Ge5O3(BO3)2Te4 (C2) was studied in PBE, where its volume equals 36.5 Å³/atom.
Li5Fe3Si2O10 (P1, triclinic) was studied in r2SCAN+U, where its magnetic moment equals 0.25 μB/atom.
Within r2SCAN, K4BeSb2 (R-3m) is found to have an electronic permittivity by r2SCAN of 4.39.
Ra2FeO4 (I4/mmm, tetragonal) was studied in r2SCAN (remark: the magnetic order is undecided), where its largest atomic moment equals 3.14 μB, its magnetisation equals 0.41 T, its size of the spin polarisation at Fermi level equals 34 % and its lead of parallel spins over the best other order equals 1 meV per magnetic atom.
Ag3FeCl6 (P21/c, monoclinic) was studied in r2SCAN+rVV10, where its formation energy equals -0.86 eV/atom.
Within a fit to the RPA's screening (on r2SCAN's bands), KNa(BF4)2 (R32) is found to have an inverse range of the screening of 1.47 Å⁻¹.
When HgF2 (Fm-3m) is measured, the bulk modulus is 94.4 GPa (powder, high-pressure X-ray diffraction). HgF2 (Fm-3m) was studied in r2SCAN, where its bulk modulus equals 105 GPa.
Within DD-r2SCANH with spin-orbit coupling, Li2Mg2W2O9 (P-3c1, trigonal) is found to have a theoretical band gap of 5.74 eV.
Within r2SCAN, LuNi4In (F-43m, cubic) is found to have a shear modulus of 65 GPa and a Young's modulus of 172 GPa.
SiBPO6 (C2, monoclinic) was studied in r2SCAN, where its theoretical least direct gap equals 7.20 eV.
Within r2SCAN, Na2MnTeO6 (P21/c, monoclinic) is found to have a density of 5.21 g/cm³, an energy above competing phases of 124 meV/atom and a cohesive energy of 4.10 eV/atom.
Experiment gives RbBiF6 (R-3) a volume of 16.93 Å³/atom (diffraction). Within HSE06, rubidium hexafluorobismuthate (RbBiF6) (P312, trigonal) is found to have a volume of 23.7 Å³/atom.
Within G0W0@r2SCAN, LiYSe2 (P3m1) (start: r²SCAN) is found to have a least direct gap by G0W0 from r2SCAN of 4.48 eV and an excess of the least direct gap over the band gap by G0W0 from r2SCAN of 0.74 eV.
Within r2SCAN, yttrium borate (YBO3) (P6322, hexagonal) is found to have a theoretical least direct gap of 5.94 eV.
AsCl9 (C2/c, monoclinic) was studied in r2SCAN+D4, where its magnetic moment equals 0.00 μB/atom.
SiAsH (P3m1, trigonal) was studied in r2SCAN+rVV10, where its formation energy equals -0.03 eV/atom.
Experiment gives IrPS (pyrite type) a density of 9.4 g/cm³ (298 K, X-ray density). IrPS (Pca21, orthorhombic) was studied in r2SCAN+rVV10, where its density equals 9.37 g/cm³, its energy above competing phases equals -220 meV/atom and its cohesive energy equals 5.64 eV/atom.
Within r2SCAN, Li5NBr2 (Immm) is found to have a shear modulus of 18 GPa and a Young's modulus of 45 GPa.
Within r2SCAN, Hf7Ge3O20 (C2/c, monoclinic) is found to have a formation energy of -3.20 eV/atom.
Within r2SCAN+rVV10, RbAg3S2 (P-3m1, trigonal) is found to have a density of 4.88 g/cm³, an energy above competing phases of 31 meV/atom and a cohesive energy of 3.21 eV/atom.
SrAlSiH (P3m1, trigonal) was studied in derived from diffusion Monte Carlo on cohesion (with LDA's fixed nodes, against r2SCAN), where its lowering of the cohesive energy by diffusion Monte Carlo equals 0.10 eV per atom.
K2CoPdF6 (P4/mmm, tetragonal) was studied in r2SCAN+U, where its density equals 4.10 g/cm³.
Within the RPA on the volume (on PBEsol's orbitals), Na2TiTeO6 (R-3) is found to have a volume by the RPA of 11.06 Å³ per atom.
hexagonal lithium borohydride was studied in a fit to the RPA's screening (on r2SCAN's bands), where its inverse range of the screening equals 1.19 Å⁻¹.